Simulation summary

* Mn<sub>7</sub>Er<sub>8</sub>O<sub>24</sub> in P-1, #2: r²SCAN+U K<sub>0</sub> 177 GPa
* PbS in P63/mmc: r²SCAN+rVV10 calculated density 7.49 g/cm3, energy above the convex hull of competing phases 68 meV atom⁻¹, cohesive energy E<sub>c</sub> 3.69 eV atom⁻¹ [experimental value: PbS (Fm-3m): cohesive energy = 574.2 kJ/mol (298.15 K, atomisation enthalpy at 298 K); PbS (galena, Fm-3m): density = 7.4 g/cm³]
* C3Sb4 in P-1: r²SCAN+rVV10 net magnetization 0.00 μB/atom
* PbHf3O8 in P-42m, (001) surface: r2SCAN meta-GGA surface energy γ 1.17 J m-2
* Tb<sub>2</sub>O<sub>3</sub> in C2/c, #15: r2SCAN meta-GGA enthalpy of formation -3.81 eV atom⁻¹ [experimental value: Tb2O3 (Ia-3): formation enthalpy = -1870 kJ/mol]
* V<sub>4</sub>GaS<sub>8</sub> in F-43m, #216: DFT (PBEsol) enthalpy of formation -1.00 eV atom⁻¹
* Mn2CoNiAs2 in R3m: r2SCAN meta-GGA calculated density 7.24 g/cm3, cohesive energy E<sub>c</sub> 3.92 eV atom⁻¹, total DOS at the Fermi energy 0.377 per eV per atom
* RuAl2Sn4 in C2: r2SCAN meta-GGA calculated density 5.77 g/cm3, energy above the convex hull of competing phases 80 meV atom⁻¹, cohesive energy E<sub>c</sub> 4.04 eV atom⁻¹, total DOS at the Fermi energy 0.16 per eV per atom
* CuFeO<sub>5</sub>As in Pnnm, #58: r2SCAN meta-GGA volume per atom 13.3 Å^3/atom
* Cr(BF4)F2 in C2/m: r²SCAN+U net magnetization 0.00 μB/atom
* perovskite MoCaO<sub>3</sub>: HSE06 hybrid DFT maximum atomic magnetic moment μ<sub>max</sub> 0.98 Bohr magnetons, saturation magnetic polarisation J<sub>s</sub> 0.00 T, energy change from FM to the most stable non-FM ordering -106 meV per magnetic atom
* Mo<sub>2</sub>RhTe<sub>4</sub> in P-1, #2: r²SCAN+rVV10 net magnetization 0.00 μB/atom
* CrAuGeTe<sub>5</sub> in Pm, #6: r²SCAN+rVV10 volume per atom 27.7 Å^3/atom
* Ta<sub>2</sub>PdO<sub>7</sub> in Pnna, #52: r²SCAN+rVV10 volume per atom 11.4 Å^3/atom
* CdHgGeSiP<sub>4</sub> in I-4, #82, light: lamp, lifetime: 1, gap: HSE06, bands: semilocal: HSE06, with r²SCAN's spin-orbit correction calculated band gap E<sub>g</sub> in the photovoltaic cell 1.73 eV
* GaMn<sub>6</sub>SiC<sub>2</sub> in Fm-3m, #225: r2SCAN meta-GGA enthalpy of formation -0.12 eV atom⁻¹
* Mo<sub>2</sub>Hf<sub>2</sub>N in Fd-3m, #227: r2SCAN meta-GGA net magnetization 0.00 μB/atom
* B<sub>2</sub>O<sub>3</sub> in Imm2, #44: r2SCAN meta-GGA volume per atom 7.4 Å^3/atom [experimental value: B2O3 (P3121): volume = 9.05 Å³/atom (diffraction)]
* ZrTi2N3 in Immm: r2SCAN meta-GGA shear modulus μ 172 GPa, modulus of elasticity in tension 427 GPa
* Mo<sub>3</sub>GaN<sub>5</sub> in Cm, #8: r2SCAN meta-GGA (remark: the magnetic order is undecided) net magnetization 0.00 μB/atom
* NiCrGd<sub>2</sub>Si<sub>4</sub> in Pmmn, #59, (100) slab: r2SCAN meta-GGA work function φ 4.12 eV
* Mn<sub>2</sub>LiN<sub>3</sub> in Cmc2<sub>1</sub>, #36: r2SCAN meta-GGA enthalpy of formation -0.43 eV atom⁻¹
* Ni<sub>2</sub>Ca<sub>2</sub>NaO<sub>6</sub> in C2/c, #15: r²SCAN+U shear modulus μ 72 GPa, modulus of elasticity in tension 181 GPa
* IrCo<sub>19</sub>Y<sub>4</sub> in Amm2, #38: r2SCAN meta-GGA calculated electronic band gap 0.00 eV